Calculated properties

When B5Bi2As2Sb (R3m) is calculated with DFT-HSE06, the theoretical band gap is 1.0 eV.

We ran DFT-PBEsol on half-Heusler ZrRuTe and found that its formation energy is -0.7 eV per atom.

When Li2CaTiO4 (I-42m) is calculated with DFT-PBEsol, the hole mass (harmonic mean over directions) is 3.086 m_e, the shear modulus (Hill average) is 32.96 GPa, the Young's modulus (Hill average) is 87.44 GPa, the elastic constant C11 is 219.3 GPa and the elastic constant C12 is 53.94 GPa.

When CuAu-ordered copper indium sulfide (#115) (+1.5% biaxial strain in the (110) plane) is calculated with DFT-HSE06, the strain normal to the (110) plane is -1.935 %.

We ran DFT-HSE06 on AuLiCuPSe4 (#82) (remark: without LO-TO splitting) and found that its highest zone-center phonon is 414 cm⁻¹.

We ran DFT-PBEsol on Fr2MoOBr5 (#107) and found that its hole mass (harmonic mean over directions) is 2.255 m_e, its shear modulus (Hill average) is 5.50 GPa, its Young's modulus (Hill average) is 13.98 GPa, its elastic constant C11 is 17.05 GPa, its elastic constant C12 is 4.73 GPa and its elastic constant C13 is 7.86 GPa.

We ran DFT-PBEsol on HgBe5S3Se3 (P3m1) and found that its electron effective mass is 0.43 electron masses.

When BaZnAl3 (I4mm) is calculated with DFT-r2SCAN, the resistivity times mean free path, ρλ (along c) is 25.96 10⁻¹⁶ Ω m².

We ran DFT (LDA) on Nb4N4SO3 (#1) (remark: doubtful) and found that its electron effective mass is 0.64 electron masses.

When Ca2AsPS6 (#146) is calculated with MACE-MPA-0+D3(BJ) (machine-learned potential), the volume is 23 Å³ per atom.

Experimentally, unstrained TiIrSb (F-43m) has an optical gap of 2.4 eV (diffuse reflectance). We ran AM05 on half-Heusler TiIrSb (F-43m) (+2.4% uniaxial strain along [110], other dimensions held) and found that its theoretical band gap is 0.7 eV.

We ran DFT-HSE06 on InCuSb (#216) (on the lattice of AgCuSb) (remark: doubtful) and found that its density of states within about 0.2 eV of the Fermi level is 0.370 states/eV per atom and its mean Fermi velocity is 10.33 10⁵ m/s.

We ran AM05 on Ta2W2Re (#107) (remark: doubtful: it includes the strain energy of another functional's geometry) and found that its formation energy is -0.2 eV per atom.

When ordered CdSn0.5Si0.5P2 (#82) (-2.4% biaxial strain in the (110) plane) is calculated with DFT-HSE06, the theoretical smallest direct gap is 1.979 eV.

In the lab, Na3P (P63/mmc) shows a volume of 23.32 Å³/atom (165 K, diffraction). We ran DFT-r2SCAN on Na3P (P6/mmm) and found that its volume is 30 Å³ per atom.

We ran DFT-HSE06 on BeZn3Te4 (#160) and found that its theoretical band gap is 2.5 eV.